DFT results

Calculations on spinel magnesium orthogermanate (at 10 GPa) with HSE06+BSE yield a BSE refractive index at 589 nm of 1.817. Measurements on Mg2GeO4 (Fd-3m) at ambient pressure find a refractive index of 1.769 (powder, at 589 nm, grain immersion in white light).